Calculations on manganochromite (manganese chromite) with GGA-PBE yield a largest atomic magnetic moment of 3.79 μ_B, a saturation magnetisation μ_0M_s of 0.00 T and a FM stabilisation energy against the most favourable competing order of -83 meV per magnetic atom. Experiment gives it a saturation moment per atom of 0.171 μB (spinel, 4 K).

With r²SCAN, we obtain for tetragonal Ge₃LiMn₈ [I4̄m2] a largest atomic magnetic moment of 3.81 μ_B, a saturation magnetisation μ_0M_s of 0.33 T, a modulus of the electron spin polarization P(E_F) of 50 % and a FM stabilisation energy against the most favourable competing order of -172 meV per magnetic atom.

With r2SCAN+rVV10, we obtain for tetragonal Mg₈Mn₂Si₅ [I4/m] a largest atomic magnetic moment of 4.00 μ_B, a saturation magnetisation μ_0M_s of 0.00 T and a FM stabilisation energy against the most favourable competing order of -198 meV per magnetic atom.

With r²SCAN, we obtain for monoclinic NbO₄Ru [Pc] a largest atomic magnetic moment of 0.50 μ_B, a saturation magnetisation μ_0M_s of 0.00 T and a FM stabilisation energy against the most favourable competing order of -13.9 meV per magnetic atom.

With r2SCAN+U, we obtain for cubic CrF₆KNa₂ [Fm3̄m] a largest atomic magnetic moment of 2.39 μ_B, a saturation magnetisation μ_0M_s of 0.22 T and a FM stabilisation energy against the most favourable competing order of 0.0 meV per magnetic atom.

With r²SCAN, we obtain for tetragonal CuO₆Ra₂W [I4/mmm] a largest atomic magnetic moment of 0.67 μ_B, a saturation magnetisation μ_0M_s of 0.00 T and a FM stabilisation energy against the most favourable competing order of -36 meV per magnetic atom.

With r²SCAN, we obtain for hexagonal CaCo₂ [P6₃/mmc] a largest atomic magnetic moment of 1.80 μ_B, a saturation magnetisation μ_0M_s of 0.69 T, a modulus of the electron spin polarization P(E_F) of 62 % and a FM stabilisation energy against the most favourable competing order of 40 meV per magnetic atom.

Calculations on rhombohedral Fe₅NaO₈ [R3̄m] with r2SCAN+U yield a largest atomic magnetic moment of 3.95 μ_B, a saturation magnetisation μ_0M_s of 0.39 T and a FM stabilisation energy against the most favourable competing order of -253 meV per magnetic atom.

Calculations on triclinic Cl₁₂Fe₄K₃ [P1] with r2SCAN+U+rVV10 yield a largest atomic magnetic moment of 4.01 μ_B, a saturation magnetisation μ_0M_s of 0.03 T and a FM stabilisation energy against the most favourable competing order of -76 meV per magnetic atom.

Calculations on Fe3Ge [Pm-3m] with r²SCAN yield a largest atomic magnetic moment of 2.73 μ_B, a saturation magnetisation μ_0M_s of 1.85 T, a modulus of the electron spin polarization P(E_F) of 19 % and a FM stabilisation energy against the most favourable competing order of 157 meV per magnetic atom. Experiment gives it an ordered moment of 2.2 μB (for Fe, magnetization and Mossbauer spectroscopy) and a saturation moment per atom of 1.65 μB (cubic).

With r²SCAN, we obtain for cubic Cl₆TcTl₂ [Fm3̄m] a largest atomic magnetic moment of 2.04 μ_B, a saturation magnetisation μ_0M_s of 0.00 T and a FM stabilisation energy against the most favourable competing order of -11 meV per magnetic atom.

With HSE, we obtain for elpasolite Cs₂F₆FeK a largest atomic magnetic moment of 4.13 μ_B, a saturation magnetisation μ_0M_s of 0.31 T and a FM stabilisation energy against the most favourable competing order of 0.0 meV per magnetic atom.

Calculations on tetragonal Cl₅K₂Mn [P4/mmm] with r2SCANh yield a largest atomic magnetic moment of 3.68 μ_B, a saturation magnetisation μ_0M_s of 0.00 T and a FM stabilisation energy against the most favourable competing order of -69 meV per magnetic atom.

Calculations on CaV2O4 [I41/a] with r²SCAN yield a largest atomic magnetic moment of 1.51 μ_B, a saturation magnetisation μ_0M_s of 0.59 T and a FM stabilisation energy against the most favourable competing order of 5 meV per magnetic atom. Measurements on CaV2O4 (low-temperature monoclinic distorted CaFe2O4 type, P21/c) find an ordered moment of 1.3 μB (single crystal, for V, 4.2 K, zero-field 51V NMR).

Calculations on FeF3 [R32] with PBE+U yield a largest atomic magnetic moment of 3.99 μ_B, a saturation magnetisation μ_0M_s of 0.19 T and a FM stabilisation energy against the most favourable competing order of -154 meV per magnetic atom. As measured, FeF3 (Fd-3m) has an ordered moment of 3.32 μB (for Fe, by neutron scattering). As measured, FeF3 (R-3c) has a saturation magnetisation of 0.00402 T (300 K, weak ferromagnetic moment).

Calculations on orthorhombic Co₃Y₂ [Cmce] with r²SCAN yield a largest atomic magnetic moment of 1.81 μ_B, a saturation magnetisation μ_0M_s of 0.00 T, a modulus of the electron spin polarization P(E_F) of 0.0 % and a FM stabilisation energy against the most favourable competing order of -18 meV per magnetic atom.

Calculations on tetragonal Mn₂O₆Pt [P4₂/mnm] with r2SCAN+U yield a largest atomic magnetic moment of 2.53 μ_B, a saturation magnetisation μ_0M_s of 0.00 T and a FM stabilisation energy against the most favourable competing order of -40 meV per magnetic atom.

With r²SCAN, we obtain for orthorhombic ClO₂U [Cmcm] a largest atomic magnetic moment of 0.87 μ_B, a saturation magnetisation μ_0M_s of 0.00 T and a FM stabilisation energy against the most favourable competing order of -11 meV per magnetic atom.

With r²SCAN, we obtain for rhombohedral Co₄Mn₃ [R3̄] a largest atomic magnetic moment of 3.10 μ_B, a saturation magnetisation μ_0M_s of 2.18 T, a modulus of the electron spin polarization P(E_F) of 77 % and a FM stabilisation energy against the most favourable competing order of 100 meV per magnetic atom.

With r²SCAN, we obtain for cubic Al₂CoRe [Fm3̄m] a largest atomic magnetic moment of 0.63 μ_B, a saturation magnetisation μ_0M_s of 0.17 T, a modulus of the electron spin polarization P(E_F) of 54 % and a FM stabilisation energy against the most favourable competing order of 30 meV per magnetic atom.

With GGA-PBE, we obtain for triclinic CdCr₂O₅ [P1̄] a largest atomic magnetic moment of 2.06 μ_B, a saturation magnetisation μ_0M_s of 0.49 T, a modulus of the electron spin polarization P(E_F) of 100 % and a FM stabilisation energy against the most favourable competing order of 8 meV per magnetic atom.

Calculations on orthorhombic CuK₃O₉Te₂ [Cmcm] with r²SCAN yield a largest atomic magnetic moment of 0.96 μ_B, a saturation magnetisation μ_0M_s of 0.12 T, a modulus of the electron spin polarization P(E_F) of 97 % and a FM stabilisation energy against the most favourable competing order of 14 meV per magnetic atom.

With r²SCAN, we obtain for Ca2Tb3Si3 [P63/mcm] (remark: 4f moments left out) a largest atomic magnetic moment of 0.07 μ_B, a saturation magnetisation μ_0M_s of 0.05 T, a modulus of the electron spin polarization P(E_F) of 14 % and a FM stabilisation energy against the most favourable competing order of 29 meV per magnetic atom.

Calculations on tetragonal CuF₆GaK [P4̄2₁m] with r2SCAN+rVV10 yield a largest atomic magnetic moment of 0.72 μ_B, a saturation magnetisation μ_0M_s of 0.00 T and a FM stabilisation energy against the most favourable competing order of -120 meV per magnetic atom.

Calculations on tetragonal CoFeSc [P4₁22] with GGA-PBE yield a largest atomic magnetic moment of 2.16 μ_B, a saturation magnetisation μ_0M_s of 0.78 T, a modulus of the electron spin polarization P(E_F) of 52 % and a FM stabilisation energy against the most favourable competing order of 85 meV per magnetic atom.

Calculations on tetragonal AsMn₄NaTe₃ [P4mm] with r2SCAN+rVV10 yield a largest atomic magnetic moment of 4.03 μ_B, a saturation magnetisation μ_0M_s of 0.00 T and a FM stabilisation energy against the most favourable competing order of -361 meV per magnetic atom.

With r²SCAN, we obtain for CaMnCoGe2 [P4/mmm] a largest atomic magnetic moment of 3.59 μ_B, a saturation magnetisation μ_0M_s of 0.00 T, a modulus of the electron spin polarization P(E_F) of 0.0 % and a FM stabilisation energy against the most favourable competing order of -107 meV per magnetic atom.

Calculations on orthorhombic Cs₂Mn₃S₄ [Ibam] with r2SCAN+rVV10 yield a largest atomic magnetic moment of 4.10 μ_B, a saturation magnetisation μ_0M_s of 0.00 T and a FM stabilisation energy against the most favourable competing order of -294 meV per magnetic atom.

With r2SCAN+rVV10, we obtain for triclinic H₆Na₂O₆Ru [P1̄] a largest atomic magnetic moment of 1.18 μ_B and a saturation magnetisation μ_0M_s of 0.00 T.

Calculations on orthorhombic Ac₄NiO₈Pd [Cmmm] with r2SCAN+U yield a largest atomic magnetic moment of 1.60 μ_B, a saturation magnetisation μ_0M_s of 0.00 T and a FM stabilisation energy against the most favourable competing order of -30 meV per magnetic atom.

With r²SCAN, we obtain for Gd2Re2Ni15 [R-3m] a largest atomic magnetic moment of 7.10 μ_B, a saturation magnetisation μ_0M_s of 0.40 T, a modulus of the electron spin polarization P(E_F) of 37 % and a FM stabilisation energy against the most favourable competing order of -13 meV per magnetic atom.

With r²SCAN, we obtain for tetragonal H₇MgV₂ [I4mm] a largest atomic magnetic moment of 1.50 μ_B, a saturation magnetisation μ_0M_s of 0.00 T and a modulus of the electron spin polarization P(E_F) of 0.0 %.